{"compound": "kesterite Cu2ZnSnSe4", "space_group": "I-4", "system": "Re substituting for Cu (site 1 of 2), 1 in 10", "method": "optB88-vdW", "remark": "doubtful: it includes the strain energy of another functional's geometry", "substitution energy E_sub [eV]": 2.80}
{"compound": "C8Ta5Ti3", "space_group": "C222, no. 21", "system": "Mg dopant on a Ti site (Mg_Ti) (site 2 of 2), 1-in-6 replacement", "method": "HSE06 hybrid DFT", "substitution energy E_sub [eV]": 3.09}
{"compound": "NiO4W", "space_group": "P2/c, no. 13", "system": "As dopant on a W site (As_W), 12.5% As doping", "method": "PBEsol+DMFT", "remark": "not the ground state", "largest long-lived d-shell local moment in the paramagnetic state [μ_B]": 1.808, "highest instantaneous on-site magnetic moment of the d electrons [μ_B]": 1.869}
{"compound": "CuIn2AsTe2", "space_group": "I-4m2", "system": "(100) surface, 4.4 Å film", "method": "PBEsol+D3(BJ)", "remark": "doubtful: it includes the strain energy of another functional's geometry", "surface energy γ [J/m^2]": 0.67}
{"compound": "La3ZrSb5", "space_group": "P63/mcm", "system": "neutral La vacancy, 36-atom cell, from the pure elements", "method": "DFT-LDA", "remark": "doubtful: it includes the strain energy of another functional's geometry", "formation energy E_f [eV]": 4.34}
{"compound": "plumboselite (Pb3SeO5)", "space_group": "Cmc21", "system": "In substituting for Se, 1 in 4", "method": "MS-PBEl", "total spin magnetic moment of the cell [μ_B]": 1, "maximum local spin moment [μ_B]": 0.282}
{"compound": "Fe4TiZn", "space_group": "F-43m, no. 216", "system": "neutral Fe-on-Zn antisite defect (Fe_Zn), 24-atom host supercell", "method": "v2-sregTM", "remark": "doubtful", "electronic density of states near the Fermi level (within about 0.4 eV) [states/eV per atom]": 0.751, "electron spin polarization in an energy window around E_F [%]": -18.56, "total spin magnetic moment of the cell [μ_B]": 29.86, "maximum local spin moment [μ_B]": 2.945}
{"compound": "Ag4SbSn", "space_group": "P4/mmm, no. 123", "system": "(110)-oriented surface, film thickness 10.5 Å", "method": "DFT-LDA", "remark": "doubtful: it includes the strain energy of another functional's geometry", "surface energy γ [J/m^2]": 0.57}
{"compound": "Ge2NiPt", "space_group": "P2_1/m, no. 11", "method": "PET-OMat-S (machine-learned potential)", "volume per atom [Å³ per atom]": 15.3}
{"compound": "RuPtNi2", "space_group": "P4/mmm", "method": "r2SCAN meta-GGA", "electronic density of states near the Fermi level (within about 0.4 eV) [states/eV per atom]": 1.152}
{"compound": "NiSiTa", "space_group": "P-62m, no. 189", "system": "(10-10)-oriented surface, film thickness 15.9 Å", "method": "HSE06 hybrid DFT", "work function φ [eV]": 3.75}
{"compound": "Ag5Al", "space_group": "Cmmm, no. 65", "system": "(010)-oriented surface, film thickness 6.0 Å", "method": "DFT-LDA", "electronic density of states near the Fermi level (within about 0.2 eV) [states/eV per atom]": 0.352}
{"compound": "BGa3P4", "space_group": "Amm2, no. 38", "method": "r2SCAN-L", "average electron effective mass [m_0]": 0.33}
{"compound": "In3MgSn2", "system": "film, in (010) orientation,, roughly 14 angstroms thick, using the ordered phase's crystallographic axes", "method": "HSE06 hybrid DFT", "work function φ [eV]": 4.15}
{"compound": "O3SrV", "space_group": "P2_1/m, no. 11", "method": "DFT-LDA", "total magnetic moment per atom [Bohr magnetons per atom]": 0.20}
{"compound": "AuBaO2", "space_group": "P6_3/mmc, no. 194", "system": "(11-20)-oriented surface, film thickness 10.5 Å", "method": "HSE06 hybrid DFT", "remark": "doubtful: it includes the strain energy of another functional's geometry", "surface energy γ [J/m^2]": 0.29}
{"compound": "AgRb2Se4V", "space_group": "Fddd, no. 70", "system": "(100)-oriented surface, film thickness 5.9 Å", "method": "r2SCAN+rVV10", "maximum local spin moment [μ_B]": 1.909}
{"compound": "Ge7S2Se4Te", "space_group": "R3m, no. 160", "system": "Cl dopant on a Te site (Cl_Te), 1-in-4 replacement", "method": "r2SCAN meta-GGA", "substitution energy E_sub [eV]": -0.05}
{"compound": "ordered GaP0.25As0.75", "space_group": "Pm, no. 6", "experiment": "GaP0.25As0.75 (alloy, F-43m): band gap = 1.72 eV (film, photoluminescence)", "method": "HSE06 hybrid DFT", "calculated maximum bandgap in the neighbourhood of the Fermi energy [eV]": 1.700, "calculated energy gap between occupied and unoccupied states [eV]": 1.700}
{"compound": "LaCoGeN", "space_group": "P4/nmm", "system": "(100) surface, 9.6 Å film", "method": "HSE06 hybrid DFT", "calculated electronic band gap [eV]": 0.00}
{"compound": "Ba2CuLiP2", "space_group": "P-6m2, no. 187", "system": "(11-20)-oriented surface, film thickness 6.4 Å", "method": "HISS", "VBM depth below vacuum [eV]": 3.36}
{"compound": "Ti4NiGaN2", "space_group": "P-6m2", "method": "HSE06 hybrid DFT", "electronic density of states near the Fermi level (within about 0.4 eV) [states/eV per atom]": 0.429}
{"compound": "HfMoPt4Si6", "space_group": "Pm", "system": "Ge substituting for Si (next to 2 Hf, 2 Mo and 2 Pt), 1 in 12", "method": "DFT (PBEsol)", "electronic density of states near the Fermi level (within about 0.4 eV) [states/eV per atom]": 0.281}
{"compound": "Au3Sn4", "system": "film, in (100) orientation,, roughly 8 angstroms thick, using the ordered phase's crystallographic axes", "method": "r2SCAN meta-GGA", "work function φ [eV]": 4.40}
{"compound": "CaMgAsO4F", "space_group": "C2/c", "system": "Sn substituting for As, 1 in 4", "method": "HSE06 hybrid DFT", "calculated maximum bandgap in the neighbourhood of the Fermi energy [eV]": 3.067, "calculated energy gap between occupied and unoccupied states [eV]": 2.542, "total spin magnetic moment of the cell [μ_B]": 1, "maximum local spin moment [μ_B]": 0.478}
{"compound": "Al3NZr5", "space_group": "P6_3/mcm, no. 193", "system": "C dopant on a N site (C_N), 1-in-4 replacement", "method": "HSE06 hybrid DFT", "remark": "doubtful: it includes the strain energy of another functional's geometry", "substitution energy E_sub [eV]": 1.95}
{"compound": "AsCaPSrZn", "space_group": "Cmc2_1, no. 36", "system": "neutral Zn-on-P antisite defect (Zn_P), 30-atom host supercell", "method": "DFT (PBEsol)", "total spin magnetic moment of the cell [μ_B]": 1}
{"compound": "ordered TaSe1.5Te0.5", "space_group": "P-6m2, no. 187", "method": "rev-vdW-DF2", "electronic density of states near the Fermi level (within about 0.4 eV) [states/eV per atom]": 0.758}
{"compound": "K2NaP", "space_group": "Cmcm, no. 63", "method": "HSE06 hybrid DFT", "calculated electronic band gap [eV]": 1.03}
{"compound": "ordered Sn0.5Ge1.5C", "space_group": "P3m1, no. 156", "system": "neutral native Ge interstitial (Ge_i), 24-atom supercell, elemental reference states", "method": "r2SCAN+D3(BJ)", "remark": "doubtful: it includes the strain energy of another functional's geometry", "formation energy E_f [eV]": 3.61}
{"compound": "HfZrBi", "space_group": "I4mm", "system": "(100) surface, 11.2 Å film", "method": "r2SCAN meta-GGA", "work function φ [eV]": 3.72}
{"compound": "HfZr2NbS8", "space_group": "C2/m", "method": "r2SCAN+D3(BJ)", "mean spacing of neighbouring layers [Å]": 5.843}